Compound, Symmetry, Functional, Cell volume per atom [Å^3/atom], lab value
cubic CaF₂, #225, r²SCAN0, 13.3, volume 13.58 Å³/atom (diffraction)
orthorhombic CsFeF₅, #71, r²SCAN+U, 16.7, -